{"formula": "BaFeCoP2", "sg": "I-4m2, No. 119", "xc": "HSE03", "mean atomic volume [A^3/atom]": 17.3}
{"formula": "VPdAu", "sg": "Pmmn", "case": "2 + 2 superlattice", "xc": "SevenNet-l3i5 (machine-learned potential)", "ΔEf [eV per atom]": -0.14}
{"formula": "CdHgMg4S2Te3Se", "sg": "Cm, No. 8", "case": "2 + 2 superlattice", "xc": "DFT (PBEsol)", "me* [m₀]": 0.10}
{"formula": "Pb3SnS2Te2", "sg": "Cm, No. 8", "xc": "DFT (LDA)", "remark": "doubtful: it includes the strain energy of another functional's geometry", "ΔEf [eV per atom]": -0.46}
{"formula": "ordered Si0.5Ge0.5S2", "sg": "P-3m1, No. 164", "case": "1 + 1 superlattice", "xc": "r2SCAN+D3(BJ)", "ΔEf [eV per atom]": -0.54}
{"formula": "ordered KZr0.5Ti0.5O3", "sg": "Cm, No. 8", "case": "1 + 1 superlattice", "xc": "DFT (PBEsol)", "theoretical Eg [eV]": 2.24}
{"formula": "ordered RbSr0.5Ca0.5As0.5P0.5", "sg": "Pmm2, No. 25", "case": "1 + 1 superlattice", "xc": "SCAN", "ΔEf [eV per atom]": -0.92}
{"formula": "Pt4CoNi", "sg": "P4/nmm, No. 129", "xc": "PET-OMat-S (machine-learned potential)", "mean atomic volume [A^3/atom]": 14.1}
{"formula": "AgRuRh2Co2", "sg": "Pmm2", "case": "1 + 1 superlattice", "xc": "DFT (r2SCAN)", "remark": "doubtful: it includes the strain energy of another functional's geometry", "ΔEf [eV per atom]": 0.24}
{"formula": "VPt4", "sg": "I4/m, No. 87", "xc": "DFT (r2SCAN)", "mean atomic volume [A^3/atom]": 14.8}
{"formula": "ordered YAgSi0.5Ge0.5", "sg": "P-6m2, No. 187", "case": "1 + 1 superlattice", "xc": "DFT (LDA)", "DOS near EF (about ±0.4 eV) [states/eV per atom]": 0.401}
{"formula": "Ni3Cu", "sg": "C2/m, No. 12", "xc": "DFT (r2SCAN)", "magnetic moment [μB/atom]": 0.46}
{"formula": "ordered BiSeI0.5Cl0.5", "sg": "P3m1, No. 156", "case": "2 + 2 superlattice", "xc": "HSE06+D3(BJ)", "ΔEf [eV per atom]": -0.66}
{"formula": "MgMnSe2", "sg": "P4/mmm, No. 123", "case": "3 + 3 superlattice", "xc": "HISS", "remark": "not the ground state", "theoretical Eg [eV]": 1.72}
{"formula": "Ti2Si", "sg": "I4/mcm, No. 140", "xc": "PET-MAD-S 1.6 (machine-learned potential)", "mean atomic volume [A^3/atom]": 15.6}
{"formula": "ZrNi2Si2", "sg": "I4/mmm, No. 139", "xc": "hybrid DFT (HSE06)", "theoretical Eg [eV]": 0.00}
{"formula": "NaSbSe2", "sg": "R-3m, No. 166", "xc": "PET-OMat-S (machine-learned potential)", "mean atomic volume [A^3/atom]": 26.5}
{"formula": "SrPtSn2Ge", "sg": "I4mm, No. 107", "xc": "hybrid DFT (HSE06)", "DOS near EF (about ±0.4 eV) [states/eV per atom]": 0.244}
{"formula": "Mn4Al2InGa", "sg": "P4/mmm", "case": "1 + 1 superlattice", "xc": "hybrid DFT (HSE06)", "DOS near EF (about ±0.4 eV) [states/eV per atom]": 0.394, "spin polarization near the Fermi level [%]": -46.71, "maximum local spin moment [Bohr magnetons]": 3.646}
{"formula": "ZrAuGa", "sg": "P63/mmc, No. 194", "xc": "PET-OMAD-S (machine-learned potential)", "mean atomic volume [A^3/atom]": 17.8}
{"formula": "ordered Hf0.5Zr0.5B2", "sg": "P6/mmm, No. 191", "case": "1 + 1 superlattice", "xc": "optB88-vdW", "mean atomic volume [A^3/atom]": 10.1}
{"formula": "ordered Ta0.5Nb0.5B2", "sg": "P6/mmm, No. 191", "case": "1 + 1 superlattice", "xc": "BEEF-vdW", "mean atomic volume [A^3/atom]": 9.3}
{"formula": "CeSnO4", "sg": "P4/nmm, No. 129", "case": "2 + 2 superlattice", "xc": "DFT (PBEsol)", "directionally averaged hole effective mass (harmonic mean) [m₀]": 1.324}
{"formula": "MgAu2Al", "sg": "P63/mmc, No. 194", "xc": "PET-OMAD-S (machine-learned potential)", "shear modulus (VRH average) [GPa]": 43.59, "isotropic Young's modulus in the Voigt–Reuss–Hill (VRH) scheme [GPa]": 114.9, "elastic constant C11 [GPa]": 175.8, "elastic constant C12 [GPa]": 83.76, "elastic constant C13 [GPa]": 68.79, "elastic constant C33 [GPa]": 157.9}
{"formula": "TiFe2Al", "sg": "Fm-3m", "xc": "DFT (PBEsol)", "DOS near EF (about ±0.4 eV) [states/eV per atom]": 0.944, "spin polarization near the Fermi level [%]": -49.85, "maximum local spin moment [Bohr magnetons]": 0.572}
{"formula": "Al2SeSCl2", "sg": "Pm, No. 6", "xc": "TPSS", "theoretical Eg [eV]": 3.83}
{"formula": "Cs3RbK2As2", "sg": "P3m1", "xc": "DFT (PBEsol)", "mean atomic volume [A^3/atom]": 41.9}
{"formula": "rutile-type CaBr2", "sg": "P42/mnm", "xc": "SevenNet-l3i5 (machine-learned potential)", "mean atomic volume [A^3/atom]": 34.6, "measured": "CaBr2 (Pnnm): volume 32.74 Å³/atom (diffraction)"}
{"formula": "Fe2GaGe", "sg": "Fm-3m, No. 225", "xc": "DFT (r2SCAN)", "remark": "doubtful: it includes the strain energy of another functional's geometry", "ΔEf [eV per atom]": 0.26}
{"formula": "PdAuSn8", "sg": "C222, No. 21", "case": "1 + 1 superlattice", "xc": "vdW-DF-cx", "remark": "doubtful: it includes the strain energy of another functional's geometry", "ΔEf [eV per atom]": -0.17}
{"formula": "ordered Na0.5Li0.5TiS2", "sg": "P2/m, No. 10", "case": "1 + 1 superlattice", "xc": "r2SCAN+rVV10", "ΔEf [eV per atom]": -1.66}
{"formula": "PbAt2", "case": "two-dimensional (2D) nanosheet, two layers, turned 180°, At over Pb", "xc": "rev-vdW-DF2", "interlayer binding energy Eb of the two sheets [J m⁻²]": 0.202}